Calculated properties

Crystal	Space group	System	Theory	Atomic volume [Å³ per atom]	experiment
orthorhombic Zr2I5F	Amm2	-	rVV10	36.9	-
tetragonal Cu6TaVTe8	P-4m2	-	GGA-PBEsol	24.8	-
rhombohedral CaSnCl6	R-3	-	PET-OMat-S (machine-learned potential)	28.0	-
orthorhombic Ru6In5Sn	Cmmm	-	PET-OMat-S (machine-learned potential)	16.9	-
monoclinic CaMg5AlGa	C2/c	-	GGA-PBEsol	23.1	-
tetragonal Sr3Ga2O6	I4/mmm	-	MACE-MPA-0 (machine-learned potential)	14.1	-
monoclinic Si5S6	C2/m	-0.8% [100] uniaxial strain	r2SCAN meta-GGA	17.9	-
Pd3Te2	Cmcm	-	r2SCAN meta-GGA	19.8	-
hexagonal NbIr2	P6/mmm	-	MACE-MPA-0 (machine-learned potential)	15.7	-
Ag3P11	Cm	at 3 GPa	HSE06 hybrid DFT	19.6	Ag3P11 (Cm) at ambient pressure: volume 20.31 Å³/atom (diffraction)
hexagonal Nb4Zn3	P6/mmm	-	DFT-LDA	15.4	-
cubic ZrPdAuTl	F-43m	-	TM	18.7	-
tetragonal BaCu3Si	P4/nmm	-	r2SCAN+rVV10	18.7	-
Ti3Ag2Al	P4/mmm	-	PET-OMat-S (machine-learned potential)	16.8	-
tetragonal BiPOS2	P4/nmm	-	DFT-LDA	17.5	-
PtSn4	Ccce	+0.5% uniaxial strain along [100]	GGA-PBEsol	23.5	unstrained PtSn4 (Ccce): volume 23.39 Å³/atom (diffraction)
rhombohedral CsRb2Au3Sb2	R-3m	-	r2SCAN meta-GGA	34.6	-
tetragonal MoZn	I4/mmm	biaxially strained by -1% in the (100) plane	GGA-PBEsol	14.4	-
hexagonal Mo2Co3Al	P6_3/mmc	-	GGA-PBEsol	12.1	-
Ge7Si	P-4m2	-1.6% biaxial strain in the (001) plane	MACE-MPA-0 (machine-learned potential)	22.5	-
SrPtPb	P213	-	GGA-PBEsol	29.4	-
GaBiS2	C2/c	-	MACE-MPA-0 (machine-learned potential)	23.3	-
trigonal B4NP2Sb	P3m1	-	r2SCAN meta-GGA	11.9	-
monoclinic Ta2O5	C2/m	-	GGA-PBEsol	17.9	Ta2O5 (Pmmm): volume 12.73 Å³/atom (diffraction)
Cd2InVAs4	I-4	+1.5% biaxial strain in the (001) plane	PET-OMat-S (machine-learned potential)	27.5	-
orthorhombic C3H3IO2	Cmce	at 0.5 gigapascals	HSE06+D3(BJ)	12.8	C3H3IO2 (Cmce) at ambient pressure: volume 13.97 Å³/atom (213 K, diffraction)
TaN	P-62m	-	PET-OMAD-S (machine-learned potential)	11.2	volume 11.34 Å³/atom (diffraction)
monoclinic Cu4Ag2PdIn3Sn2	Pm	-	r2SCAN meta-GGA	19.4	-
tetragonal Ag5PO4Te	P4/nmm	-	r2SCAN meta-GGA	16.4	-
Mg2PbZnS4	P3m1	-	r2SCAN meta-GGA	24.4	-
rhombohedral Y4SeO2	R-3m	biaxially strained by +1% in the (11-20) plane	r2SCAN meta-GGA	19.9	-
CsCdP3O6	R3	-	GGA-PBEsol	17.3	-